Formula  Symmetry  System  measured  Functional  Result
C₃₀H₁₀F₆N₂O₄S₂  P2₁/c  P = 4 GPa  C30H10F6N2O4S2 (P21/c) at ambient pressure: volume 11.15 Å³/atom (296 K, diffraction)  MACE-MPA-0+D3(BJ) (machine-learned potential)  volume 9.6 Å³/atom
Pb₅S₂SeTe₂  I4mm  +2.4% biaxial strain in (110), no Poisson relaxation  -  DFT-PBEsol  mean electron effective mass 0.97 m_e
Co₈InSiAl₆  Fmmm  -  -  DFT (r2SCAN)  density of states within about 0.4 eV of the Fermi level 0.419 states/eV per atom; spin polarisation near the Fermi level 42.26 %; largest spin moment on one atom 0.554 μB
AuUCsTe₃  Cmcm  -  -  DFT (r2SCAN)  volume 36.5 Å³/atom
Ni₄CoMn₃  I4/mmm  -  -  DFT-PBEsol  net magnetic moment 0.82 μB/atom
AgTi  Pm-3m  -  AgTi (P4/mmm): volume 17.17 Å³/atom (diffraction)  r2SCAN-L  volume 17.7 Å³/atom
CuRuCaSi₂  F222  F222-type ordering  -  MACE-MPA-0 (machine-learned potential)  bulk modulus 101 GPa
Pd₂Ag₇  I4/mmm  -  -  DFT (r2SCAN)  volume 16.7 Å³/atom
zinc telluride  P6₃/mmc  -  ZnTe (F-43m): volume 28.22 Å³/atom (diffraction)  DFT-PBEsol  volume 22.7 Å³/atom
C₁₆H₆S₆  C2/c  P = 2 GPa  -  r2SCAN+D4  mean electron effective mass 2.33 m_e
SnMnLi₂Se₄  I-4  +1.5% equibiaxial strain in (110)  -  DFT (r2SCAN)  volume 26.0 Å³/atom
GaPd₆Zr  Amm2  +1.5% biaxial strain in (001), no Poisson relaxation  -  HISS  density of states within about 0.4 eV of the Fermi level 0.186 states/eV per atom